DFT results

Cd2ZnS3 (space group Imm2) / DFT (PBEsol) / formation enthalpy: -0.68 eV per atom
BaCuAg (space group Amm2) / SOGGA / cell volume per atom: 25.6 Å³ per atom
Li$_{2}$B (space group R$\bar{3}$m) / r2SCAN meta-GGA / phonon-limited in-plane resistivity ρ$_{ab}$ at room temperature: 9.237 μΩ·cm / c-axis electron-phonon resistivity at room temperature: 40.85 μΩ·cm / total EPC strength λ: 0.371 / electron mean free path λ (300 K): 12.21 nm
Co$_{2}$AlSi$_{2}$ (space group P$\bar{3}$m1), (10$\bar{1}$0) in-plane biaxial strain of +1.5% / optPBE-vdW / near-Fermi-level density of states (DOS, window half-width ≈ 0.2 eV): 0.310 states/eV per atom / total energy per atom referenced to zero strain: 6.175 meV/atom / ⟨σ$_{∥}$⟩ (tension positive): 5.193 GPa
CdHg2Mn2O5 (space group R3m) / SCAN+rVV10 / theoretical band gap: 0.00 eV
MoAl$_{3}$ (space group P6$_{3}$/mmc) / rSCAN / cell volume per atom: 14.9 Å³ per atom; vs lab value: MoAl3 (Cm): volume = 15.11 Å³/atom (diffraction)
ordered Sn$_{0.5}$Ge$_{0.5}$Si$_{4}$C (space group Cm) / PET-OMAD-S (machine-learned potential) / maximum zone-centre vibrational frequency of the computational cell: 720.1 cm-1 / alloy formation enthalpy from the P3m1 parent compounds GeSi$_{4}$C and SnSi$_{4}$C: 7.691 meV/atom
ordered Cd$_{0.75}$Zn$_{0.25}$Se$_{0.75}$Te$_{0.25}$ (space group Pm) / PET-MAD-S 1.6 (machine-learned potential) / bulk elastic modulus: 47 GPa
PbCd3TeSSe2 (space group Cm, #8) / DFT (PBEsol) (remark: without LO-TO splitting) / highest Γ-point phonon frequency: 261 cm-1
Sr6SeTe3S2 (space group C2) / HSE06 hybrid DFT / theoretical band gap: 2.49 eV
titanium ditelluride (TiTe$_{2}$) (space group P6$_{3}$mc), (0001) in-plane biaxial strain of +3% / LDA (VWN) / theoretical band gap: 0.00 eV; vs lab value: unstrained TiTe2 (P-3m1): band gap = 0 eV (metallic, no gap)
Al$_{4}$SbBi$_{3}$ (space group P$\bar{4}$3m) / DFT (PBEsol) / lowest optical phonon frequency at Γ (imaginary shown as negative): 39.49 cm-1
MgSc2Zr (space group P4mm) / LAK / near-Fermi-level density of states (DOS, window half-width ≈ 0.2 eV): 0.998 states/eV per atom / mean Fermi velocity ⟨v$_{F}$⟩: 2.409 10⁵ m/s
Zr2TaRu6Sn3 (space group Cmmm) / PET-OMAD-S (machine-learned potential) / lowest optical phonon frequency at Γ (imaginary shown as negative): 102.0 cm-1
TiGe2O6 (space group P-31m), on the lattice of ZrGe2O6 / r2SCAN+D3(BJ) / lowest optical phonon frequency at Γ (imaginary shown as negative): -134.3 cm-1 / average high-frequency dielectric constant: 5.703 / n$_{avg}$ (long-wavelength limit, mean over directions): 2.388 / birefringence Δn (n$_{e}$ − n$_{o}$): 0.186
ordered Hg$_{0.75}$Zn$_{0.25}$S$_{0.25}$Te$_{0.75}$ (space group R3m), (11$\bar{2}$0) in-plane biaxial strain of +2.4% / DFT-LDA / cell volume per atom: 30.4 Å³ per atom
ordered Mg$_{0.5}$Hg$_{0.5}$Se$_{0.5}$Te$_{0.5}$ (space group R3m) / DFT (PBEsol) / theoretical band gap: 0.23 eV
MgCdInBi (space group Pmmm), uniaxial ε_[001] = -2.4%, ε$_{⊥}$ = 0 / mBEEF / near-Fermi-level density of states (DOS, window half-width ≈ 0.2 eV): 0.380 states/eV per atom / mean Fermi velocity ⟨v$_{F}$⟩: 9.925 10⁵ m/s
HfNbTi$_{2}$N$_{4}$ (space group I4/mmm) / PET-OMAD-S (machine-learned potential) / formation enthalpy: -1.75 eV per atom
BaSr2Bi2 (space group P-3m1), on the lattice of BaSr2Sb2 / HSE06 hybrid DFT / theoretical band gap: 0.76 eV
Li$_{6}$PO$_{5}$F (space group F$\bar{4}$3m) / RPA@r2SCAN / formation enthalpy: -2.45 eV per atom
PtRuNi$_{2}$Si$_{2}$ (space group P4mm) / rev-vdW-DF2 / near-Fermi-level density of states (DOS, window half-width ≈ 0.4 eV): 0.758 states/eV per atom
LaCo$_{2}$Ga$_{2}$B (space group P4/mmm) / OFR2 / net spin moment: 0.27 μB/atom
BaCa3Ge8 (space group R32) / DFT (PBEsol) / lowest optical phonon frequency at Γ (imaginary shown as negative): -38.78 cm-1
Sc$_{2}$FeCuCo$_{4}$C$_{2}$ (space group I4/mmm), pressure: 8 GPa / HSE06 hybrid DFT (remark: without LO-TO splitting) / highest Γ-point phonon frequency: 774 cm-1
InGa$_{2}$P$_{2}$As (space group P1) / OFR2 (remark: doubtful: it includes the strain energy of another functional's geometry) / formation enthalpy: -0.38 eV per atom
BaMg$_{6}$Al$_{2}$ (space group P4/mmm) / vdW-DF-cx / cell volume per atom: 25.2 Å³ per atom
Sr$_{2}$BeN$_{2}$ (space group I4/mmm) / r2SCAN meta-GGA / mass per unit volume: 4.079 g/cm3 / average distance from each atom to its closest neighbor: 1.955 Å / a: 3.822 Å / c lattice constant: 11.83 Å / avg. NN distance at the Sr site (5 neighbors): 2.688 Å
ordered Hg$_{0.5}$Mg$_{0.5}$Se (space group Pmc2$_{1}$), ε$_{biax}$ = +3.6% in the (001) plane, all other strains zero / r2SCAN meta-GGA / theoretical minimum direct band gap: 0.958 eV
Y$_{3}$Fe$_{2}$Zn (space group P4/mmm) / DFT (PBEsol) (remark: doubtful: it relaxed to a cell whose proportions differ from the given one's by over 8%) / lowest optical phonon frequency at Γ (imaginary shown as negative): 59.34 cm-1
Y$_{2}$GaN$_{3}$ (space group Immm) / r2SCAN meta-GGA / maximum zone-centre vibrational frequency of the computational cell: 617.9 cm-1
damiaoite (PtIn$_{2}$), applied [110]–[001] shear of +3% / DFT (PBEsol) (remark: without LO-TO splitting) / highest Γ-point phonon frequency: 143 cm-1